{"compound": "CrO4Se", "space_group": "C2/c", "method": "revPBE", "largest spin moment on one atom [μB]": 3.633}
{"compound": "NaAlTe2", "space_group": "Amm2", "method": "PBE+D3(BJ)", "density of states within about 0.2 eV of the Fermi level [states/eV per atom]": 0.394, "mean Fermi velocity [10⁵ m/s]": 6.333}
{"compound": "ordered Na0.5Li0.5NbO3", "space_group": "R3", "method": "SCAN", "hole mass (harmonic mean over directions) [m_e]": 2.739}
{"compound": "scheelite-type hafnium orthosilicate", "space_group": "I4_1/a", "method": "DFT (PBE)", "density [g/cm³]": 7.525, "mean distance to the nearest neighbour [Å]": 1.746, "lattice constant a [Å]": 4.757, "lattice constant c [Å]": 10.56, "mean distance from the Si site to its 4 nearest neighbours [Å]": 1.666, "experimental value": "density = 7.76 g/cm³ (scheelite type), a = 4.719, c = 10.433 Å (scheelite type)"}
{"compound": "AsClTa", "system": "free-standing 2D crystal, uniaxial strain of +3.2% parallel to the shortest primitive vector, no Poisson relaxation", "method": "DFT (PBEsol)", "remark": "doubtful", "work function [eV]": 5.25}
{"compound": "Ba2Cd2BiAsF2", "space_group": "P4mm", "method": "DFT (PBE)", "volume [Å³ per atom]": 25.8}
{"compound": "indium(III) nitride (InN)", "space_group": "P-6m2", "system": "P-6m2 before relaxation", "method": "GFN1-xTB (tight binding)", "remark": "doubtful: it relaxed to a cell whose proportions differ from the given one's by over 8%", "energy relative to the wurtzite structure [meV/atom]": 372.1}
{"compound": "Cr2Ga5Hf3In", "space_group": "Pmmn", "method": "DFT (PBE)", "net magnetic moment [μB per atom]": 0.04}
{"compound": "HfN3Zr2", "space_group": "P-3m1", "method": "LDA (VWN)", "density of states within about 0.2 eV of the Fermi level [states/eV per atom]": 0.297}
{"compound": "ordered Ba0.5Sr0.5TiO3", "space_group": "Fm-3m", "system": "(001) biaxial strain, ε∥ = -4.5%, ε⊥ = 0", "method": "DFT (PBE)", "mean distance to the nearest neighbour [Å]": 2.078, "shortest distance from Sr to its first shell of neighbours [Å]": 2.691, "longest distance from Sr to its first shell of neighbours [Å]": 2.755}
{"compound": "AlAuLu", "space_group": "F-43m", "method": "MACE-MPA-0 (machine-learned potential)", "remark": "without LO-TO splitting", "highest zone-center phonon frequency [cm⁻¹]": 200}
{"compound": "wurtzite zinc(II) sulfide", "system": "starting from the wurtzite structure", "method": "Stillinger-Weber (force field)", "volume [Å³ per atom]": 19.7, "experimental value": "volume = 19.81 Å³/atom (diffraction)"}